First-principles data

Compound, Symmetry, System, Functional, Remark, Volume per atom [Å^3/atom], experimental value
NiSn, "Pnma, No. 62", -, GGA-PBEsol, -, 16, NiSn (P63/mmc): volume 18.18 Å³/atom (diffraction)
Cu₂Ga₂Se₃Te, "R3m, No. 160", -, PBE+D3(BJ), -, 22, -
matlockite-type BaFBr, P4/nmm, -2.4% uniaxial strain along [110], GGA-PBE, -, 26, unstrained BaFBr (P4/nmm): volume 25.20 Å³/atom (diffraction)
Sn2SSe3, P-3m1, -, PBE+D3(BJ), -, 25, -
Si5Ge3Sn2, R3m, +1.5% biaxial strain in the (0001) plane, PET-OMat-S (machine-learned potential), -, 25, -
NbCrN₂, "Pmm2, No. 25", -1.2% axial strain in the [001] direction, WC, -, 9, -
ordered W₀.₇₅Mo₀.₂₅Se₃, "P4, No. 75", 4 GPa, PET-MAD-S 1.6+D3(BJ) (machine-learned potential), -, 24, -
InGaAl2Se6, Cm, -, GGA-PBEsol, -, 24, -
thortveitite-type Mg2As2O7, C2/m, -, MACE-MPA-0+D3(BJ) (machine-learned potential), -, 12, volume 11.77 Å³/atom (diffraction)
InGaAl₄As₆, "C222, No. 21", ε_biax = +2.4% in the (001) plane, PET-MAD-S 1.6+D3(BJ) (machine-learned potential), -, 24, -
InMnO₃, "P6₃/mmc, No. 194", ε_biax = -2.4% in the (0001) plane, PBE+U, not the ground state, 12, -
ZnSnO₂, "Imma, No. 74", -, GGA-PBEsol, -, 17, -
Pb₃SeTe₂, "C2/m, No. 12", C2/m ordering, MACE-MPA-0 (machine-learned potential), -, 34, -
Zr₂Nb₂WRe, "C2/m, No. 12", -, GGA-PBEsol, -, 19, -
Pt, Fm-3m, -, revPBE, -, 16, volume 15.09 Å³/atom (diffraction)
mohite (Cu₂SnS₃), -, ε_biax = -0.8% in the (100) plane, MACE-MPA-0 (machine-learned potential), -, 20, unstrained Cu2SnS3 (Cc): volume 20.11 Å³/atom (diffraction)
VMoS₅, "I4mm, No. 107", 4 GPa, GGA-PBE, -, 28, -
Li₆SiWSe₈, "P-42m, No. 111", -, GGA-PBE, -, 30, -
H₂CdGeO₄, "Pm, No. 6", -, GGA-PBEsol, -, 9, -
Y₄As₂Se₃, "P-6m2, No. 187", -, DFT-LDA, -, 26, -
Na₂SbNO₆, "R32, No. 155", -, PET-OMat-S+D3(BJ) (machine-learned potential), -, 15, -
ordered SnS₁.₂₅Se₀.₇₅, "Cm, No. 8", "ordering with Cm symmetry, 54% of pairs unlike", PBE+D3(BJ), -, 24, -
Zn2SiO4, I-42d, -, r²SCAN, -, 11, Zn2SiO4 (R-3): volume 12.52 Å³/atom (diffraction)
LiCrO₂, "C2/m, No. 12", -, GGA-PBEsol, -, 8, LiCrO2 (R-3m): volume 8.76 Å³/atom (diffraction)